First-principles data

orthorhombic Ba2Bi2O5 in Pbam
functional: hybrid DFT (HSE06)
calculated band gap: 1.60 eV

tetragonal TiGeSe in P4/nmm, compare: mixture
functional: DFT (PBEsol)
volume in PBEsol: 16.55 Å³ per atom
formation energy in PBEsol: -0.869 eV per atom

2H-NbSe2 in P6_3/mmc
functional: optB86b-vdW
net moment: 0.00 μB/atom

orthorhombic ErFe4Ge2 in Pnnm
functional: DFT (r2SCAN)
density: 8.57 g/cm³
energy above competing phases: 34 meV/atom
states at Fermi level: 0.45 per eV per atom

orthorhombic K3SbS4
functional: r2SCAN+rVV10
volume: 28.4 Å³/atom
experiment: volume = 29.12 Å³/atom (diffraction)

GdLu2Cd3 in Cmmm
functional: DFT (r2SCAN)
energy of formation: -0.33 eV/atom

trigonal RbBaBiF6 in P3
functional: DFT (r2SCAN)
volume: 17.2 Å³/atom

monoclinic Ba2Ru2HgAs2 in P2_1/m
functional: r2SCAN+rVV10
energy of formation: -0.73 eV/atom

monoclinic Ag2TiO3 in C2/m
functional: r2SCAN+rVV10
energy of formation: -1.76 eV/atom

CuGaO2 (dopant: Mg, doping density: 10^20.5/cm³, growth: 1100 °C at anion share 0.3 and Cu share 1)
functional: VASP (PBEsol)
log10 of the compensating charge per cm³: 15.93

trigonal TlMnSbO6 in P312
functional: r2SCAN+U
volume: 11.9 Å³/atom

orthorhombic AcNiGe2 in Cmcm
functional: DFT (r2SCAN)
energy of formation: -0.73 eV/atom

MnPtGe in Pnma
functional: DFT (r2SCAN)
energy of formation: -0.48 eV/atom

Hf4CS in R3m
functional: DFT (r2SCAN)
volume: 17.7 Å³/atom

LiCl·H2O in Imma
functional: DFT (r2SCAN)
net moment: 0.00 μB/atom

tetragonal NaLi2Ag in P4/mmm
functional: DFT-LDA
net moment: 0.00 μB/atom

trigonal ZnThTeO6 in P312
functional: r2SCAN+rVV10
volume: 13.1 Å³/atom

orthorhombic perovskite PbZrO3 in Pbam
functional: DFT (r2SCAN)
net moment: 0.00 μB/atom

tetragonal Rh4Pt2AuBe3 in P4mm
functional: DFT (PBEsol)
volume: 12.3 Å³/atom

Li4BrCl3 in Pm-3m
functional: a fit to the RPA's screening (on r2SCAN's bands)
inverse range of the screening: 1.28 Å⁻¹

3C-SiC, doped with 10^18.05 cm⁻³ Ga, grown at 2100 °C with anion share 1
functional: VASP (PBEsol)
remark: in holes, at the solubility limit
log10 of the doping limit per cm³: 19.22

tetragonal LaPd2Si2 in I4/mmm
functional: DFT (r2SCAN)
energy of formation: -0.96 eV/atom

orthorhombic K3ZnAlO4 in I222
functional: DFT (r2SCAN)
energy of formation: -2.02 eV/atom

(100) tetragonal Ru2TiSb surface in I4/mmm
functional: r2SCAN+rVV10
work function: 4.26 eV

rhombohedral Be2(PO4)I in R-3
functional: DFT (r2SCAN)
calculated least direct gap: 2.95 eV

(110) orthorhombic Ba3Rh7B6 surface in F222
functional: DFT (r2SCAN)
work function: 2.35 eV

3C-BN (thickness 10 µm, doping 5e16 cm⁻³)
functional: Quantum ESPRESSO (PBE)
remark: an upper limit
log10 of the tunnelling current at breakdown: -20 A/cm²

orthorhombic InSnF3 in P2_12_12_1
functional: r2SCAN, averaged at 300 K
mean hole mass: 1.68 mₑ

Li2PtF6 in P-31m
functional: DFT (r2SCAN)
volume: 10.3 Å³/atom
experiment: Li2PtF6 (P21/c): volume = 11.02 Å³/atom (diffraction)

(10-11) trigonal W2C surface in P-31m
functional: DFT (r2SCAN)
surface energy: 2.94 J/m2

(103) orthorhombic Mg2Au surface in Pnma
functional: DFT (r2SCAN)
work function: 3.70 eV

BP with 10^19 beryllium dopant atoms per cubic centimetre, synthesized at 1100 °C with the anion share set to 0.5
functional: VASP (PBEsol with hybrid band edges)
remark: in holes, at the solubility limit
log10 of the doping limit per cm³: 18.64